According to GGA-PBEsol, monoclinic Hf3Ti2MoN6 (hafnium titanium molybdenum nitride) (space group Pm) has an average DOS within approximately ±0.4 eV of the Fermi level of 0.370 states/eV per atom. At the GGA-PBEsol level, a neutral zinc vacancy defect (Vac_Zn) (site 2 of 2) in 4H-zinc sulfide (Zn-rich limit, 32-atom supercell) shows a defect formation energy of 4.0 eV. At the GGA-PBEsol level, antimony at the magnesium position (Sb_Mg) in trigonal MgCd2ZnO4 (magnesium cadmium zinc oxide) (space group P3m1) (substitution level 1/4) shows a unit-cell parameter a of 3.443 angstrom, a c-axis length of 11.19 angstrom, a mean distance between the dopant and its 4 nearest neighbours of 2.105 angstrom and a lattice volume change on a per-atom basis of 2.696 %. At the GGA-PBEsol level, P substituting for O (site 1 of 3) in MoSn3O8 (space group Cmmm) (3.12% P) shows an average DOS within approximately ±0.4 eV of the Fermi level of 0.241 states/eV per atom, a near-EF spin polarization of 40.14 %, a total magnetic moment per cell of 4.52 μB and a max. atomic spin moment ms of 0.666 μB. At the GGA-PBE level, lithium at the sodium position (Li_Na) in cubic Cs2NaInF6 (cesium sodium indium fluoride) (space group Fm-3m) (substitution level 1/4) shows a ΔE_sub of 0.1 eV. According to HSE06+D3(BJ), monoclinic Zn2SnSiN4 (space group Pc) has a computed band-gap energy of 2.7 eV. According to GGA-PBEsol, the monoclinic Ga3Al2P4As (010) surface (space group Cm) (5.8 Å slab) has a mean nearest-neighbor separation of 2.348 angstrom, a film thickness (nucleus to nucleus) of 4.481 angstrom and a minimum distance between any two atoms of 2.314 angstrom. According to r²SCAN, the (11-20) surface plane of hexagonal Fe3Ge2 (iron germanide) (space group P-6m2) (3.9 Å slab) has a total magnetic moment per atom of 1.5 μB per atom. At the r²SCAN level, orthorhombic HfTiGe2Si2 (space group F222) shows a unit-cell parameter a of 5.008 angstrom, a cell length b of 8.608 angstrom and a c-axis length of 8.847 angstrom. At the PBE+D3(BJ) level, the trigonal tellurium (0001) surface (space group P3_121) (9.9 Å slab) (remark: doubtful: it includes the strain energy of another functional's geometry) shows a surface formation energy of 0.6 J/m². According to RPBE, the (010) surface of LiBC5 (space group Amm2) (15.3 Å film) (remark: doubtful: it includes the strain energy of another functional's geometry) has a surface formation energy of 3.0 J/m². At the r²SCAN level, the (110) surface plane of tetragonal V2MnCo intermetallic (space group P4/mmm) (6.1 Å slab) (remark: doubtful) shows a workfunction of 4.6 eV. At the GGA-PBE level, a neutral C-on-Hf antisite in Hf2W2C3 (space group R-3m) (28-atom cell) shows an average outward relaxation of the first-neighbor shell around the defect of -0.028 angstrom and a maximum host-atom displacement of 0.224 angstrom. At the GGA-PBEsol level, the rhombohedral ordered InAs0.5Sb0.5 (11-20) surface (space group R3m) (6.7 Å slab) shows a computed band-gap energy of 0.3 eV. Experiment gives InAs0.5Sb0.5 (alloy, zinc blende, F-43m) a band gap of 0.11 eV (film, 5 K, magneto-infrared transmission). According to PET-MAD-S 1.6 (machine-learned potential), a free-standing 2D crystal of Ta2Rh2TeS7 has a formation energy of -0.9 eV/atom. At the PBE+D3(BJ) level, a free-standing 2D crystal of monoclinic TiSnSe4 (titanium tin selenide) (space group C2/m) (3 layers thick) shows an energy of cleavage of 0.4 J/m². At the optB86b-vdW level, Si substituting for Al in WOs2Al (space group Fm-3m) (1 in 8) shows an average DOS within approximately ±0.4 eV of the Fermi level of 0.596 states/eV per atom. At the GGA-PBEsol level, a neutral nickel vacancy defect (Vac_Ni) in tetragonal LiAlNi4Se8 (lithium aluminum nickel selenide) (space group I-4m2) (28-atom supercell, referenced to the pure elements) shows a defect formation energy of 1.8 eV. At the DFT-LDA level, a free-standing 2D crystal of alpha-tin monoxide (4 layers thick) shows a computed band-gap energy of 0.4 eV. Measurements on SnO (P4/nmm) find an optical gap of 4.2 eV (nanostructure, 1 layer, electron energy-loss onset). At the HSE06@PBE level, tantalum at the niobium position (Ta_Nb) in rhombohedral potassium niobate (substitution level 1/7) shows a computed largest energy gap near the Fermi level of 4.105 eV and a computed energy gap between occupied and unoccupied states of 4.105 eV. According to GGA-PBE, the (100) surface of Al3In (space group I4/mmm) (4.2 Å film) has a mean nearest-neighbor separation of 2.901 angstrom, a film thickness (nucleus to nucleus) of 3.877 angstrom and a minimum distance between any two atoms of 2.761 angstrom. At the WC level, the trigonal HgMg3S2Te2 (11-20) surface (space group P3m1) (6.5 Å slab) shows an electron affinity χ of 3.5 eV. At the r²SCAN level, the (11-20) surface of La2Ni2I (space group P-6m2) (6.1 Å film) (remark: doubtful: it includes the strain energy of another functional's geometry) shows a surface formation energy of 0.9 J/m². According to DFT-LDA, the rhombohedral In2Al3P4As (11-20) surface (space group R3m) (8.0 Å slab) has an E_vac − E_VBM of 5.5 eV. At the optB88-vdW level, a neutral C vacancy (next to 5 Ti and 1 W) in Ti7WC4 (space group R3m) (24-atom cell, from the pure elements) (remark: doubtful: it includes the strain energy of another functional's geometry) shows a defect formation energy of 2.9 eV. At the PET-OMat-S (machine-learned potential) level, orthorhombic Cd4SeS2Te (space group Pmm2) shows a bulk elastic modulus of 45 GPa. At the vdW-DF-C09 level, orthorhombic nickel monosilicide (NiSi) (space group Pmmn) (remark: doubtful: it includes the strain energy of another functional's geometry) shows a formation energy of -0.5 eV/atom. As measured, NiSi (Pnma) has a formation enthalpy of -85.9 kJ/mol. At the GGA-PBEsol level, a (110) thin film of indium arsenide (InAs) (t ≈ 11 Å, outermost As atoms replaced with P) shows an E_vac − E_VBM of 5.0 eV. At the PBE+D3 level, a neutral germanium-on-sulfur antisite (Ge_S) in a sheet of germanium monosulfide (GeS) (32-atom simulation cell) shows an E_vac − E_VBM of 5.0 eV. At the GGA-PBEsol level, the (110) surface of Nb2TaCN2 (space group I4mm) (8.8 Å film) shows a workfunction of 3.4 eV. According to GGA-PBEsol, the (11-20) surface of InGaAlAs3 (space group P3m1) (4.1 Å film) has an E_vac − E_VBM of 5.4 eV. According to GGA-PBEsol, the CsCl-type ScAg (110) surface (14.4 Å slab) has a surface formation energy of 1.3 J/m².